Simulation summary

PBEsol gives rhombohedral potassium iridium sulfide (KIrS$_2$) (R3m) a volume of 19.7 Å³/atom.

MACE-MPA-0 (machine-learned potential) gives triclinic lanthanum rhodium carbide (La$_3$RhC$_4$) (P$\bar{1}$) a volume of 17.9 Å³/atom.

WC predicts that trigonal Sr-Ni compound Sr$_2$Ni$_3$ (P$\bar{3}$m1) has a volume of 23.7 Å³/atom.

PET-OMAD-S (machine-learned potential) predicts that tetragonal barium platinum silicide (BaPtSi$_3$) (I4mm) has a volume of 19.2 Å³/atom.

LDA gives MgPb2HgSe4 (I-42m) a volume of 32.4 Å³/atom.

PET-MAD-S 1.6 (machine-learned potential) gives hexagonal La-Pd-Ga compound LaPd$_2$Ga (P6$_3$/mmc) a volume of 20.5 Å³/atom.

EAM (force field) gives rhombohedral Ni-Ag-Al compound Ni$_3$AgAl$_4$ (R3m) a volume of 14.8 Å³/atom.

r²SCAN+D3(BJ)-ATM predicts that orthorhombic copper phosphide (Cu$_5$P$_2$) (Ibam) has a volume of 12.2 Å³/atom.

vdW-DF-C09 gives monoclinic Ag-Cu-Al compound AgCuAl (P2$_1$/m) a volume of 14.4 Å³/atom.

MACE-MPA-0 (machine-learned potential) gives triclinic Co$_4$Sb$_4$TeS$_3$ (P1) a volume of 17.9 Å³/atom.

r2SCAN gives SrAu2Ge2 (P4/nmm) a volume of 21.5 Å³/atom. When SrAu2Ge2 (I4/mmm) is measured, the volume is 21.05 Å³/atom (diffraction).

PET-OMAD-S (machine-learned potential) gives tetragonal molybdenum ruthenium silicide (MoRu$_3$Si$_2$) (P4/mmm) a volume of 12.9 Å³/atom.

PBEsol predicts that hexagonal Co$_2$Mn$_2$SiGe (P$\bar{6}$m2) has a volume of 11.4 Å³/atom.

PBEsol predicts that orthorhombic Zr-Co-Zn-Hg compound Zr$_3$Co$_3$Zn$_2$Hg (Amm2) has a volume of 15.5 Å³/atom.

r2SCAN gives orthorhombic Ag$_8$Sc$_2$CaSr$_3$Ge$_6$ (Fmm2) a volume of 22.0 Å³/atom.

r²SCAN+D3(BJ)-ATM gives monoclinic barium titanium oxide (BaTiO$_3$) (C2/c) a volume of 17.6 Å³/atom. Experimentally, BaTiO3 (R3m) has a volume of 12.83 Å³/atom (diffraction).

EAM (force field) predicts that orthorhombic Fe-Co-Ni compound Fe$_3$CoNi$_{12}$ (Amm2) has a volume of 11.0 Å³/atom.

PBEsol gives Cr4AgZnTe4Se4 (Imm2) a volume of 22.8 Å³/atom.

HSE06 predicts that Pb5GeSe6 (P-62m) has a volume of 28.3 Å³/atom.

r2SCAN predicts that Ti3CoS6 (R-3) has a volume of 16.5 Å³/atom.

r²SCAN+rVV10 predicts that orthorhombic hafnium cobalt silicide (HfCoSi$_2$) (Cmcm) has a volume of 14.1 Å³/atom.

SevenNet-l3i5 (machine-learned potential) gives tetragonal V-Co-Pt-Pd compound VCoPtPd (I$\bar{4}$m2) a volume of 13.5 Å³/atom.

r2SCAN gives Ca3LaInSnGe4 (Pm) a volume of 24.9 Å³/atom.

PET-OMat-S (machine-learned potential) gives MgZnIn2As2Se2 (Pm) a volume of 27.7 Å³/atom.

PBEsol gives cubic Ti-Rh compound TiRh$_3$ (Pm$\bar{3}$m) a volume of 13.7 Å³/atom. Experimentally, it has a volume of 13.96 Å³/atom (diffraction).

r2SCAN predicts that tetragonal Pt$_4$Ba$_2$GeSb$_3$ (P$\bar{4}$m2) has a volume of 23.5 Å³/atom.

r2SCAN predicts that monoclinic lithium barium zirconium sulfide (Li$_2$Ba$_2$ZrS$_5$) (C2/m) has a volume of 23.5 Å³/atom.

PBEsol predicts that tetragonal cesium silver oxide (CsAgO) (I4/mmm) has a volume of 26.2 Å³/atom. When it is measured, the volume is 26.96 Å³/atom (diffraction).

r2SCAN predicts that hexagonal lanthanum manganese gallium sulfide (La$_3$MnGaS$_7$) (P6$_3$) (remark: not the ground state) has a volume of 23.2 Å³/atom. In experiments on La3MnGaS7 (P63), the volume is 22.68 Å³/atom (diffraction).

PBEsol gives monoclinic Sc$_6$SiSe$_3$S$_2$ (C2/m) a volume of 18.8 Å³/atom.

SevenNet-l3i5 (machine-learned potential) gives Sc5Co4Cu (P4/mmm) a volume of 15.7 Å³/atom.

PBEsol gives orthorhombic Al$_2$In$_2$PSb$_2$As (Cmm2) a volume of 27.7 Å³/atom.